PBEsol run on Ni9ZnSi2 in P4/mmm finished: calculated bandgap = 0.0 eV
HSE06+D3(BJ) run on HfSn2PtTe8 in P2/m finished: calculated bandgap = 0.0 eV
PBEsol run on Lu4P3Bi in Pm-3m finished: calculated bandgap = 0.0 eV
PBEsol+DMFT run on Zr2TiMg3 in P4/mmm finished: calculated bandgap = 0.0 eV
DD-RSH-CAM run on IrTeBr in P3m1 finished: calculated bandgap = 2.0 eV
MS1 run on Ca4HgSn2 in R-3m finished: calculated bandgap = 0.0 eV
MGGAC run on Y2CuZn4Ga3 in P-4m2, +2% biaxial strain parallel to (100) finished: calculated bandgap = 0.0 eV
r2SCAN-L run on Ga4Al3PAs6 in R3m, on the lattice of In4Al3PAs6 finished: calculated bandgap = 0.4 eV
r2SCAN run on Rb2Pt3S4 in Fmmm, -3% biaxial strain in the (001) plane, other dimensions held finished: calculated bandgap = 1.5 eV
PBEsol run on Cd2Zn8Se3STe6 in Pm (remark: doubtful: the gap is so narrow that the bands may be crossed or inverted) finished: calculated bandgap = 0.1 eV
optB88-vdW run on Hf2Ir2Co2InGa in P-4m2 finished: calculated bandgap = 0.0 eV
HSE06 run on Ti5Ru3 in P4/mmm finished: calculated bandgap = 0.0 eV
HSE06 run on MgCd3Se3Te in Pmm2 finished: calculated bandgap = 0.0 eV
evGW0@PBEsol run on In2Si2P3Br3, sheet finished: calculated bandgap = 3.1 eV
r2SCAN50 run on Na2BaMnP2O8 in P-3m1 finished: calculated bandgap = 9.3 eV
HISS run on URh2Si2 in I4/mmm finished: calculated bandgap = 0.0 eV
PBEsol run on Mg5Pd4Pt in P4/mmm, +2.25% shear strain between [100] and [001] finished: calculated bandgap = 0.0 eV
vdW-DF2 run on Ru2CoNiAl4 in P4/mmm, P4/mmm site ordering, fraction of unlike pairs = 33% finished: calculated bandgap = 0.0 eV
PBEsol run on Ga2Te5 in I4/m, +1% strain applied along the [100] axis finished: calculated bandgap = 0.8 eV [observed: Ga2Te5 (I4/m): smallest direct gap 1.36 eV (film, optical absorption corrected for scattering)]
PBEsol+DMFT run on CrSi in Pm-3m finished: calculated bandgap = 0.0 eV [observed: CrSi (P213): band gap 0 eV (metallic, no gap)]
r2SCAN run on Ag4Cd5Al in P4/mmm finished: calculated bandgap = 0.0 eV
TPSSh run on ZnN6 in C2 finished: calculated bandgap = 4.5 eV
HSE06+D3(BJ) run on BTe in P-3m1, using the BSe cell parameters finished: calculated bandgap = 0.3 eV
SCAN+rVV10 run on NbS in P-6m2, -0.75% strain applied along the [1-100] axis finished: calculated bandgap = 0.0 eV